Calculated properties

Task: estimate the PET-OMat-S (machine-learned potential) result for KNa2Au3SbP [No. 160] (+1.6% biaxial strain in the (0001) plane, other dimensions held).
Answer: E_strain 2.228 meV/atom and average in-plane stress (tensile positive) 0.827 GPa

Q: What does HSE06+D3 give for InGa3Te3Se [P3m1]?
A: The atomic volume is 30.8 A^3/atom.

Q: What does WC give for SrPbSe2 [No. 123]?
A: The θD from elastic constants is 221.2 K.

Task: estimate the PET-OMat-S (machine-learned potential) result for Cd7S4Se3 [No. 160].
Answer: B0 49 GPa

Task: estimate the rVV10 result for GaSb3Se3Te3 [Pm].
Answer: atomic volume 30.0 A^3/atom

Q: What does r²SCAN give for rocksalt CaTe (at 1.5 GPa)?
A: The calculated Eg is 1.86 eV.
In experiments on CaTe (Fm-3m) at ambient pressure, the optical gap is 4.1 eV.

Q: What does PET-OMat-S (machine-learned potential) give for ordered SnSe0.75Te0.25 [No. 166]?
A: The min. optical phonon freq. at Γ (imag. as negative) is -35.37 cm⁻¹.

Q: What does vdW-DF2 give for AuPS2 [Pm]?
A: The shear modulus (VRH average) is 11.30 GPa, the Hill-averaged Young's modulus is 29.27 GPa and the polycrystalline Poisson's ratio ν (Hill average) is 0.295.

Q: What does r2SCAN+rVV10 give for Y3AlN [Pm-3m] (-0.8% biaxial strain in the (111) plane)?
A: The density of states within about 0.2 eV of the Fermi energy is 0.388 states/eV per atom, the E_strain is 1.858 meV/atom and the average in-plane stress (tensile positive) is -1.751 GPa.

Q: What does GGA-PBEsol give for MgRhZn [Amm2] (+1% biaxial strain in the (100) plane) (remark: without LO-TO splitting)?
A: The maximum zone-center phonon frequency (no LO-TO splitting) is 332 cm⁻¹.

Task: estimate the r²SCAN result for RuNi2Ge4 [No. 166].
Answer: crystallographic density Dx 8.084 g/cm^3, mean NN distance 2.426 Å, cell length a 3.724 Å, cell length c 26.11 Å and mean bond length between the Ru site and its 8 nearest neighbours 2.544 Å

Task: estimate the PET-OMat-S (machine-learned potential) result for Ta2ZrMoC4 [Pmmm].
Answer: atomic volume 11.4 A^3/atom

Task: estimate the r²SCAN result for ordered MgAl0.5Ga1.5O4 [No. 166].
Answer: calculated lowest direct band-gap energy E_dir 4.344 eV

Q: What does WC give for Hg3ZnS2Te2 [Amm2]?
A: The calculated Eg is 0.00 eV.

Task: estimate the GGA-PBEsol result for cubic perovskite SrGeO3.
Answer: atomic volume 11.0 A^3/atom
Measurements on SrGeO3 (C2/c) find a volume of 15.91 Å³/atom (293 K, diffraction).

Task: estimate the GGA-PBEsol result for TiNbMo6 [No. 123].
Answer: elastic modulus C33 437.9 GPa, elastic modulus C44 80.20 GPa, polycrystalline Poisson's ratio ν (Hill average) 0.320, longitudinal wave velocity of the polycrystalline aggregate 6.314 km s⁻¹, vt (polycrystal) 3.250 km s⁻¹ and θD from elastic constants 434.5 K

Task: estimate the MACE-MPA-0 (machine-learned potential) result for In2SeBr3Cl [No. 42].
Answer: highest phonon frequency at q = 0 for the cell used in the calculation 209.6 cm⁻¹ and formation energy referenced to the I4/mmm phases of In2SeCl4 and In2SeBr4 3.401 meV/atom

Q: What does r²SCAN give for ZrCuAg2 [I-4m2]?
A: The calculated Eg is 0.00 eV.

Q: What does MACE-MPA-0 (machine-learned potential) give for TiCoAl [No. 107] (-1.5% uniaxial strain along [001])?
A: The atomic volume is 13.8 A^3/atom.

Q: What does GGA-PBEsol give for Sc2InSe [No. 166]?
A: The min. optical phonon freq. at Γ (imag. as negative) is 100.9 cm⁻¹.

Q: What does vdW-DF2 give for Y2Ni6B [No. 225]?
A: The ΔHf is -0.45 eV atom⁻¹.

Q: What does GGA-PBEsol give for Au3Ag4 [No. 71] (+3.6% uniaxial strain along [010], other dimensions held)?
A: The min. optical phonon freq. at Γ (imag. as negative) is 30.66 cm⁻¹.

Q: What does r²SCAN give for ordered MgSe0.2Te0.8 [No. 119]?
A: The atomic volume is 32.2 A^3/atom.

Q: What does r²SCAN give for ordered Hf0.25Ti0.75N [No. 47]?
A: The atomic volume is 10.1 A^3/atom.

Task: estimate the HSE result for BSiSbN4 [No. 146] (on the lattice of BSiPN4).
Answer: mean NN distance 1.455 Å and mean bond length between the Sb site and its 4 nearest neighbours 1.830 Å

Q: What does r²SCAN give for InNbO4 [No. 216]?
A: The ΔHf is -2.25 eV atom⁻¹.

Task: estimate the r²SCAN result for TiMo2Ru [Immm].
Answer: atomic volume 15.1 A^3/atom

Q: What does GGA-PBEsol give for ordered In0.5Al0.25Ga0.25S [No. 121]?
A: The atomic volume is 22.2 A^3/atom.

Q: What does HSEsol give for MnCo2In [Fm-3m]?
A: The density of states within about 0.2 eV of the Fermi energy is 0.259 states/eV per atom, the spin polarisation of the electronic states near the Fermi level is -6.94 % and the maximum site-projected spin moment is 4.057 μ_B.

Task: estimate the GGA-PBEsol result for MoC [No. 63] (at 12 GPa).
Answer: min. optical phonon freq. at Γ (imag. as negative) 138.3 cm⁻¹

Task: estimate the HSE result for KAu3S2 [No. 164].
Answer: calculated Eg 2.70 eV

Task: estimate the HSE result for Pb2CdSn2S5 [No. 166] (+0.75% biaxial strain in the (0001) plane).
Answer: calculated Eg 0.67 eV